Computed values

sX-LDA gives CdCu in P-6m2 a theoretical band gap of 0.00 eV. HSE06+D3(BJ) predicts that 1T-VS₂ in P-3m1, no. 164 (sheared by +1.12% between the [11-20] and [0001] axes) has a largest on-site spin moment of 1.138 μ_B, a strain energy of 0.205 meV/atom and a shearing stress (τ) of 0.354 GPa. DFT (r2SCAN) gives Rb₄AuI₃ in Cmmm, no. 65 (under 2 GPa) a lowest Γ-point phonon frequency excluding acoustic modes (imaginary reported as negative) of 15.03 cm⁻¹, a mean clamped-ion dielectric constant of 3.069 and a polarization-averaged long-wavelength refractive index of 1.752. DFT (PBEsol) gives Ba₂Sr₂P₂O in I4/mmm, no. 139 (-1% (001) biaxial strain) a strain energy of 2.145 meV/atom and a half-trace of the in-plane stress tensor (compression negative) of -1.274 GPa. DFT (PBEsol) gives ZrSe in P4/nmm a density of states within about 0.4 eV of the Fermi energy of 0.589 states/eV per atom and a frequency of the highest optical mode at Γ in the computed cell of 240.8 cm⁻¹. DFT (r2SCAN) gives Mg3BN3 in P4/mmm a me* of 0.30 m₀. MACE-MPA-0+D3(BJ) (machine-learned potential) gives ordered ScSi₀.₅Ge₀.₅Se₃ in R3, no. 146 (-4.5% (0001) biaxial strain) a lowest Γ-point phonon frequency excluding acoustic modes (imaginary reported as negative) of 90.14 cm⁻¹. DFT (PBEsol) predicts that Sr₂PdPtO₆ in P312, no. 149 has a longitudinal acoustic velocity (polycrystalline average) of 4.938 km s⁻¹, a transverse elastic wave velocity in the polycrystal of 2.579 km s⁻¹ and a Debye temperature (elastic) of 347.8 K. OFR2 predicts that Co₂Pt₂IrAl in P4mm, no. 99 (in the Co₂Pt₂NiAl lattice) has a magnetization M of 0.56 Bohr magnetons per atom. DFT (PBEsol) gives TiTaAgAl₅ in P4/mmm, no. 123 a density of states within about 0.2 eV of the Fermi energy of 0.736 states/eV per atom, a G_Hill of 67.54 GPa, an aggregate Young's modulus Y (VRH) of 171.3 GPa, a stiffness matrix element C11 of 191.5 GPa, a stiffness matrix element C12 of 121.5 GPa and a stiffness matrix element C13 of 70.11 GPa. HSE06+D3 gives beta-InSe in P6₃/mmc, no. 194 (+1% axial strain along [11-20] at fixed cross-section) (remark: without LO-TO splitting) a highest phonon wavenumber at q = 0 (without LO–TO splitting) of 228 cm⁻¹. When unstrained InSe (P63/mmc) is measured, the highest zone-centre phonon is 226.7 cm⁻¹ (single crystal, Raman). DFT (PBEsol) predicts that FeNiCo2Ge8 in Immm has a transverse elastic wave velocity in the polycrystal of 2.674 km s⁻¹ and a Debye temperature (elastic) of 350.6 K. DFT (r2SCAN) predicts that Sc2SnTe in R3m has a cell volume per atom of 26.2 Å³/atom. PET-OMAD-S (machine-learned potential) predicts that BaSrPdGa in R3m, no. 160 (under 2 GPa) has a lowest Γ-point phonon frequency excluding acoustic modes (imaginary reported as negative) of 49.89 cm⁻¹. WC predicts that RbAlPH in P6₃mc, no. 186 has a cell volume per atom of 21.3 Å³/atom. OFR2 predicts that Ge4SiC3 in P3m1 has a cell volume per atom of 14.4 Å³/atom. DFT (r2SCAN) predicts that AgAlS2 in R-3m has a crystallographic density Dx of 4.218 g/cm³, a mean NN distance of 2.369 Å, a cell parameter a of 3.525 Å, a cell length c of 21.83 Å and a S-site bond length averaged over the 4 nearest neighbours of 2.393 Å. In the lab, AgAlS2 (chalcopyrite, I-42d) shows a density of 3.94 g/cm³. DFT (r2SCAN) predicts that ordered Mg₀.₇₅Hg₀.₂₅S in P-43m, no. 215 (+3% biaxial strain in (110), no Poisson relaxation) has a lowest Γ-point phonon frequency excluding acoustic modes (imaginary reported as negative) of 57.95 cm⁻¹, a mean clamped-ion dielectric constant of 4.645 and a polarization-averaged long-wavelength refractive index of 2.155. WC gives MgY₃N in Pm-3m, no. 221 (remark: doubtful: it includes the strain energy of another functional's geometry) an E_f of -0.89 eV per atom. hybrid DFT (HSE06) predicts that Ge₅Si₂C in Cmm2, no. 35 (under 16 GPa) (remark: without LO-TO splitting) has a highest phonon wavenumber at q = 0 (without LO–TO splitting) of 724 cm⁻¹. hybrid DFT (HSE06) predicts that MgNbOsGa in F-43m has a theoretical band gap of 0.97 eV. DFT (r2SCAN) predicts that LaAuAl in C2/m, no. 12 has an Au-site bond length averaged over the 7 nearest neighbours of 2.954 Å. TM gives Sc₃AuIn₂Al₃ in P-62m, no. 189 an E_f of -0.49 eV per atom. TPSS predicts that SnGe2Si2 in Cm (remark: doubtful: the gap is so narrow that the bands may be crossed or inverted) has a theoretical band gap of 0.12 eV.